DFT results

DFT (r2SCAN) predicts that CsSe in P63/m, No. 176 has a calculated density of 4.13 g/cc, a decomposition energy (negative if stable) of 47 meV/atom, a cohesion energy of 2.70 eV per atom and an electronic density of states at the Fermi level N(E_F) of 0.43 per eV per atom.
r²SCAN, for the best-conducting or the mean polarisation predicts that Y2CuSi3 in P6/mmm (remark: above a zero of ε1 at 0.85 eV that is too damped to count) has an energy of the lowest-lying plasmon mode for the most conducting or the mean polarization of 15.67 eV.
DFT (r2SCAN) gives TlTa2Se4 in P-3m1, No. 164 a V/N of 23.1 Å³/atom.
hybrid DFT (HSE06) gives TeCl2 in C2 a calculated band-gap energy of 0.85 eV.
r²SCAN+rVV10 predicts that BiSbCl2 in C2/m, No. 12 has a maximum eigenvalue of the hole effective-mass tensor of 1.50 m₀, a vertical energy spacing from the valence band edge to the next band below of 0.14 eV, a smallest splitting between the lowest and next conduction bands near the conduction band minimum of 0.07 eV, a minimum splitting between the top two valence bands near the VBM of 0.04 eV, an average effective mass of the heavier carrier of 0.57 m₀ and an electron–hole directional contrast of 21.9.
DFT (r2SCAN) gives NaAsF6 in Cm, No. 8 a decomposition energy (negative if stable) of 23 meV/atom.
DFT (r2SCAN) predicts that Li2Mo2O7 in C2/m has a calculated density of 3.68 g/cc, a decomposition energy (negative if stable) of 28 meV/atom and a cohesion energy of 5.32 eV per atom.
r²SCAN+rVV10 gives PdSnSe in P213, No. 198 a formation energy of -0.53 eV per atom.
a calculation of effective masses (r²SCAN on HSE06+D3's structure, without spin-orbit coupling) predicts that Cu4CdSeI4 in I-4m2, No. 119 has an average hole effective mass of 0.94 m₀, an electron density-of-states effective mass of 0.21 m₀, a m*_e along the lightest axis of 0.19 m₀, a maximum directional electron effective mass of 0.33 m₀, an energy of the next band above the CBM at the same k-point, relative to the CBM of 1.06 eV and a m*_DOS,h of 3.69 m₀.
r²SCAN, of the electrons alone, at long wavelengths gives K2TiS3 in Cmcm a birefringence Δn of 0.629.
r²SCAN+rVV10 predicts that La2Te in I4/mmm has a formation energy of -1.24 eV per atom.
DFT (r2SCAN) gives LiV3Au2H4 in P4/mmm, No. 123 (non-spin-polarized) a formation energy of -0.20 eV per atom.
DFT (r2SCAN) predicts that K4Sr2Sb2O in I4/mmm, No. 139 has a V/N of 30.5 Å³/atom.
hybrid DFT (HSE06) predicts that Rb2In4O7 in P-31m has a calculated minimum vertical gap between the valence and conduction bands of 3.11 eV.
r²SCAN+rVV10 gives KSnCl3 in P21/m, No. 11 a calculated density of 2.95 g/cc, a decomposition energy (negative if stable) of 15 meV/atom and a cohesion energy of 3.32 eV per atom.
r²SCAN+rVV10 gives BaAcTe4 in P4mm a maximum directional plasma frequency ω_p,max of 4.96 eV and a ħω_p,max − ħω_p,min of 3.67 eV.
r²SCAN+rVV10 gives AlOBr in Pca21, No. 29 a maximum phonon frequency ω_max at the Gamma point (no NAC) of 758 cm-1, a dominant Raman peak position (120–400 cm⁻¹ window) of 168 cm-1, a scattering efficiency S of the strongest band at Raman shifts from 120 to 400 cm⁻¹ of 146.0 10⁻⁹ per cm and steradian, a differential Raman cross-section per unit volume summed over all non-LO lines between 120 and 400 cm⁻¹ of 173.8 10⁻⁹ per cm and steradian and a Raman area ratio A_peak/A_total (strongest peak within 120–400 cm⁻¹ over full spectrum) of 55 %.
PBEsol, harmonic gives KNbO3 in Pnma, No. 62 a softest optical mode frequency at q = 0 in GGA-PBEsol (negative if unstable) of 99 cm-1, a highest Γ-point phonon frequency without LO-TO splitting (PBEsol) of 887 cm-1, a PBEsol frequency of the softest cell-doubling mode (negative values denote imaginary modes) of 73 cm-1, a most negative imaginary-mode wavenumber calculated with the PBEsol functional (0 if none) of 0 cm-1, a maximum lattice vibrational frequency at the PBEsol level of 887 cm-1 and a PBEsol mean phonon frequency ⟨ω⟩ of 317 cm-1. In experiments on KNbO3 (orthorhombic perovskite, Amm2), the highest zone-centre phonon is 602 cm⁻¹ (ceramic, 300 K, Raman scattering).
DFT (r2SCAN) gives NaTeO3 in R3, No. 146 a formation energy of -1.32 eV per atom.
r²SCAN+rVV10 predicts that Rb2Cd3 in P-3, No. 147 has a calculated density of 3.48 g/cc, a cohesion energy of 1.14 eV per atom and an electronic density of states at the Fermi level N(E_F) of 0.441 per eV per atom.
DFT (r2SCAN) predicts that Na3Hg6Sn4F23 in Cm, No. 8 has a total magnetic moment per atom of 0.00 Bohr magnetons per atom.
DFT (r2SCAN) predicts that CuIn3 in P4/mmm has a calculated density of 7.89 g/cc, a decomposition energy (negative if stable) of 116 meV/atom, a cohesion energy of 2.72 eV per atom and an electronic density of states at the Fermi level N(E_F) of 0.38 per eV per atom.
hybrid DFT (HSE06) predicts that CuGa2Si2As5 in C2 has a formation energy of -0.25 eV per atom.
DFT (r2SCAN) predicts that SmPaP2 in R-3m, No. 166 (remark: 4f levels left out) has a calculated band-gap energy of 0.00 eV.